{"compound": "zinc-blende BP", "lab value": "zone-centre LO phonon = 829 cm⁻¹ (zincblende)", "method": "DFT (LDA)", "highest Γ-point phonon frequency including LO-TO splitting [cm^-1]": 829, "LO phonon frequency at Γ [cm^-1]": 829}
{"compound": "C15 ScIr2", "space_group": "Fd-3m, no. 227", "lab value": "a = 7.348 Å (diffraction)", "method": "optB86b-vdW", "a-axis length [Å]": 7.362}
{"compound": "orthorhombic YNiAl2", "space_group": "Cmcm, no. 63", "method": "HSEsol", "a-axis length [Å]": 3.982, "cell length b [Å]": 10.231, "c-axis lattice parameter [Å]": 6.793}
{"compound": "alpha-Na2B4O7", "space_group": "P-1, no. 2", "lab value": "formation enthalpy = -786.6 kcal/mol (298 K, crystalline)", "method": "RPBE", "formation energy [eV atom⁻¹]": -2.25}